First-principles data

When KSb₅Ti₂V in #65 is calculated with r²SCAN+rVV10, the density is 5.48 g/cm³, the energy above competing phases is 41 meV/atom, the cohesive energy is 3.72 eV/atom and the states at Fermi level is 0.44 per eV per atom.
When CaO₄Ta₂ in #25 is calculated with DFT-r2SCAN, the calculated band gap is 1.21 eV.
We ran LAK on Be2GaSi2N5 in Cc and found that its calculated band gap is 5.78 eV.
When Mn2C in Pnnm is calculated with DFT-r2SCAN, the net moment is 1.77 μB per atom.
When Sc2PdSb2 in R3m is calculated with r²SCAN+rVV10, the shear modulus is 40 GPa and the Young's modulus is 104 GPa.
We ran DFT-r2SCAN on MgNi₂O₅ in #63 and found that its density is 3.61 g/cm³, its energy above competing phases is 232 meV/atom, its cohesive energy is 4.36 eV/atom and its states at Fermi level is 0.39 per eV per atom.
We ran DFT-HSE06 on HgO₅Te₂ in #60 and found that its calculated least direct gap is 3.13 eV.
When MoNiO₄ in #2 is calculated with r²SCAN+U+rVV10, the bulk modulus is 141 GPa.
We ran DFT-r2SCAN on Ba₃N₆Ti₂Zr in #59 and found that its bulk modulus is 110 GPa.
When the (110) surface of Co17Ni12 in I-43m is calculated with DFT-r2SCAN, the surface energy is 2.22 J/m².
In experiments on LuSe (Fm-3m), the volume is 21.67 Å³/atom (diffraction). When LuSe in R3m is calculated with DFT-r2SCAN, the volume is 22.5 Å³ per atom.
We ran r²SCAN+rVV10 on Ag₂GeHgSe₃Te (111̄) in #8 (remark: perhaps lowered by a distortion) and found that its surface energy is 0.38 J/m².
In the lab, HgTe (F-43m) shows a band gap of 0.0 eV (300 K). When HgTe in #51 is calculated with r²SCAN+rVV10, the calculated band gap is 0.00 eV.
When HInMoO₅ in #2 is calculated with HSE06+D3, the calculated band gap is 4.93 eV.
When ErPt in #62 (non-spin-polarized) is calculated with DFT-r2SCAN, the volume is 21.2 Å³ per atom.
We ran DFT-r2SCAN on Ge₄Re₂₅ (211) in #217 and found that its surface energy is 2.87 J/m².
We ran r²SCAN+rVV10 on Sc₂Te₃ in #12 and found that its energy of formation is -1.40 eV per atom.
When CaO₆PtTe in #149 is calculated with a hybrid's calculation of manganese's light (HSE06 ΔSCF on r²SCAN+U's structure, scaled to measurement), the energy of Mn²⁺'s emission is 2.43 eV.
We ran DFT-r2SCAN on BiN₂PbSb₁₂Zr₂₀ in #157 and found that its shear modulus is 41 GPa and its Young's modulus is 110 GPa.
We ran the study of a defect (r²SCAN, against HSE06's band edges) on Si on P's site in AlGeP in P3m1 and found that its defect's formation energy in mid-gap, under the growth that favours it is 0.21 eV.
We ran r²SCAN+rVV10 on HgRb₂Se in #225 and found that its volume is 33.9 Å³ per atom.
When AsRh₂Sn in #14 is calculated with r²SCAN+rVV10, the volume is 16.7 Å³ per atom.
When Ga₃O₆Sc in #11 is calculated with DFT-HSE06, the net moment is 0.00 μB per atom.
We ran DFT-r2SCAN on D022 Pt₃Ta (112) (slab: large) and found that its adsorption energy of C by r2SCAN is 2.58 eV, its adsorption energy of O by r2SCAN is -0.91 eV and its adsorption energy of C less that of O by r2SCAN is 3.49 eV.
We ran r²SCAN+rVV10 on Zn15Al in P-6m2 (face: (0 0 1)) and found that its share of the equilibrium shape on {0001} is 37 %.
When ErScNi in Pnma is calculated with BEEF-vdW, the volume is 20.8 Å³ per atom.
When InSbSn₄ in #166 is calculated with DFT-r2SCAN, the density is 5.68 g/cm³, the energy above competing phases is 104 meV/atom and the states at Fermi level is 0.41 per eV per atom.
When B₂N₂SnZr₄ in #59 is calculated with DFT-r2SCAN, the energy of formation is -1.22 eV per atom.
We ran DFT-r2SCAN on Al₃IrLu₂ (101̄2) in #194 and found that its surface energy is 1.67 J/m².
We ran r²SCAN+rVV10 on Hf₂₃N₂₄ in #166 and found that its mean surface energy of the equilibrium shape is 0.68 J/m², its share of the equilibrium shape on its main form of face is 80 %, its flatness of the equilibrium shape is 7.4, its elongation of the equilibrium shape is 1, its sphericity of the equilibrium shape is 0.50 and its formation energy of a 5 nm particle is -1.848 eV per atom.
When GeTaW₂ (001) in #129 (sites: 1) is calculated with RPA, on RPBE's structures, the adsorption energy of H in the RPA is 0.07 eV.
When Pb₂Sc (112̄0) in #180 is calculated with DFT-r2SCAN, the work function is 3.76 eV.